DFT results

With LAK, we obtain for antiperovskite BInSc3 [Pm-3m] (at 6 GPa) a volume of 19.8 A^3/atom. As measured, BInSc3 (Pm-3m) at ambient pressure has a volume of 18.96 Å³/atom (diffraction).

With DFT (LDA), we obtain for CdMnSeTe [R3m] (-1% uniaxial strain along [0001]) (remark: not the ground state) a total magnetic moment per atom of 1.25 Bohr magnetons per atom.

With MACE-MPA-0 (machine-learned potential), we obtain for ordered Zn0.5Cd0.5Se0.25Te0.75 [R3m] (-3.6% biaxial strain in the (0001) plane) an E(ε) − E(0) of 21.63 meV per atom and a mean in-plane stress (negative in compression) of -3.186 GPa.

Calculations on GeSi7 [Cm] (started as Cm) with DFT-PBEsol yield an energy relative to the P1 phase of -0.14 meV per atom.

With PBE+U, we obtain for SrCo7O9 [P4/mmm] a volume of 10.6 A^3/atom.

With DFT-r2SCAN, we obtain for rutile iron(II) fluoride (remark: doubtful) a mean nearest-neighbor separation of 1.976 Å.

Calculations on O6Pb2SnTi [P4/mmm] with r2SCAN+rVV10 (remark: doubtful: the differences between the cells may be largely numerical noise or rounding) yield an average electron effective mass of 0.78 mₑ.

With GLLB-SC, we obtain for MgCd2ZnTe4 [Cm] (+3% shear strain between [100] and [010]) a hole effective mass mh* harmonically averaged over directions of 0.285 mₑ.